DFT results

We ran DFT-PBE on rhombohedral ScZnInO4 (11-20) (R3m, #160) (5.1 Å film) and found that its calculated direct band gap is 1.788 eV.
When rhombohedral CdHgSTe (11-20) (R3m, #160) (8.9 Å film) is calculated with DFT-r2SCAN, the calculated direct band gap is 1.286 eV.
When the (111) surface of vacancy-ordered double perovskite rubidium hexabromostannate(IV) (18.4 Å film) is calculated with PBE0@PBE, the calculated direct band gap is 3.223 eV.
Experiment gives BN (hexagonal (layered), P63/mmc) a smallest direct gap of 6.42 eV (film, 300 K, photocurrent excitation spectroscopy). We ran r2SCAN+rVV10 on a nanosheet of hexagonal boron nitride (P-6m2, #187) (5 layers) and found that its calculated direct band gap is 5.104 eV.
We ran HSE06@PBE on a nanosheet of rhombohedral Hf2ZrS6 (R-3, #148) (1 layer) and found that its calculated direct band gap is 2.774 eV.
We ran PBE0@PBE on pyrite-type ruthenium ditelluride (001) (12.9 Å film) and found that its calculated direct band gap is 1.557 eV.
When CsCl (Pm-3m) is measured, the band gap is 8.4 eV (approximate, exciton absorption not clearly separated, optical absorption). We ran TPSS on alpha-caesium chloride (Pm-3m, #221) and found that its calculated direct band gap is 5.554 eV.
When bulk PbS (rocksalt, Fm-3m) is measured, the smallest direct gap is 0.41 eV (300 K). We ran DFT-HSE06 on the (110) surface of galena (lead monosulfide) (12.7 Å film) and found that its calculated direct band gap is 1.790 eV.
In experiments on bulk Al2O3 (α, R-3c), the band gap is 8.8 eV (direct). When theta-aluminum(III) oxide (100) (17.2 Å film) is calculated with DFT-PBEsol, the calculated direct band gap is 4.555 eV.
When orthorhombic GaAl2P3 (010) (Imm2, #44) (5.8 Å film) is calculated with GLLB-SC, the calculated direct band gap is 1.728 eV.
We ran DFT-r2SCAN on orthorhombic lutetium sesquiselenide (010) (Immm, #71) (11.0 Å film) and found that its calculated direct band gap is 1.968 eV.
When rhombohedral calcium nitride bromide (R-3m, #166) is calculated with DFT-PBEsol, the calculated direct band gap is 2.323 eV.
When trigonal AlBNP (11-20) (P3m1, #156) (6.3 Å film) is calculated with HSE06@PBE, the calculated direct band gap is 2.717 eV.
We ran DFT (LDA) on antifluorite sodium monoxide (111) (9.6 Å film) and found that its calculated direct band gap is 1.651 eV.
When trigonal ordered CdS0.5Se0.5 (11-20) (P3m1, #156) (4.2 Å film) is calculated with HSE06@PBE, the calculated direct band gap is 3.122 eV.
In the lab, Bi2Te3 (R-3m) shows a smallest direct gap of 0.18 eV. When rhombohedral dibismuth tritelluride (R-3m, #166) is calculated with PBEsol+D3(BJ), the calculated direct band gap is 0.350 eV.
We ran PBE+D3(BJ) on a nanosheet of monoclinic In2GaSe2S (Cm, #8) (1 layer) and found that its calculated direct band gap is 1.795 eV.
Experiment gives bulk GaAs (cubic, F-43m) a band gap of 1.42 eV (direct). When wurtzite gallium monoarsenide (10-10) (P63mc, #186) (13.9 Å film) is calculated with DFT-PBE, the calculated direct band gap is 0.961 eV.
When Pb2SnSe3 (alloy, Fm-3m) is measured, the band gap is 0.1 eV (film, doped, 2 K, infrared Landau-level magneto-spectroscopy). When trigonal Pb2SnSe3 (11-20) (P-3m1, #164) (8.5 Å film) is calculated with DFT (LDA), the calculated direct band gap is 0.813 eV.
As measured, AlN (F-43m) has a smallest direct gap of 5.93 eV (film, spectroscopic ellipsometry). We ran DFT-HSE06 on cubic aluminium nitride (F-43m, #216) and found that its calculated direct band gap is 5.444 eV.
We ran DFT-PBEsol on monoclinic TaNbO5 (010) (P21/m, #11) (3.8 Å film) and found that its calculated direct band gap is 2.846 eV.
When monoclinic GeSiN2O (010) (Cc, #9) (11.2 Å film) is calculated with HSE06@PBE, the calculated direct band gap is 3.903 eV.
In experiments on bulk GaS (hexagonal layered, P63/mmc), the smallest direct gap is 3.1 eV. We ran HSE06@PBE on a sheet of β-GaS (P63/mmc) (4 layers) and found that its calculated direct band gap is 2.663 eV.
Experiment gives bulk HgTe (F-43m) a band gap of 0.0 eV (300 K). We ran PBE+D3(BJ) on cinnabar mercury(II) telluride (10-10) (P3121, #152) (10.4 Å film) and found that its calculated direct band gap is 0.416 eV.
In experiments on GaAlO3 (alloy, R-3c), the band gap is 6.45 eV (film, XPS energy-loss onset). When monoclinic GaAlO3 (001) (11.0 Å film) is calculated with DFT (LDA), the calculated direct band gap is 1.727 eV.
We ran DFT-HSE06 on a (010) surface slab of YScInN3 (about 7 Å thick (on the ordered crystal's own axes), with Lu for the outermost Y) and found that its calculated direct band gap is 2.453 eV.
When In2PAs (R3m) is calculated with r2SCAN+D3(BJ), the calculated direct band gap is 0.273 eV.
When CdMg3O4 (Cm) is calculated with DFT-PBE, the calculated direct band gap is 1.818 eV.
When the (11-20) surface of Al2PSb (R3m) (18.5 Å film) is calculated with DFT-PBEsol, the calculated direct band gap is 0.777 eV.
In the lab, GaP0.5As0.5 (alloy, F-43m) shows a smallest direct gap of 2.04 eV (polycrystal, 1e+17 carriers per cm³, 300 K, electroreflectance). When CuPt-ordered GaP0.5As0.5 (R3m, #160) is calculated with PBE0@PBE, the calculated direct band gap is 2.475 eV.
When orthorhombic CsCNO (Pnma, #62) is calculated with HSE06@PBE, the calculated direct band gap is 5.885 eV.
Measurements on Bi2TeSe2 (alloy, R-3m) find a band gap of 0.25 eV (ARPES at 10-80 K). When monoclinic Bi2TeSe2 (C2/m, #12) is calculated with DFT-HSE06, the calculated direct band gap is 0.489 eV.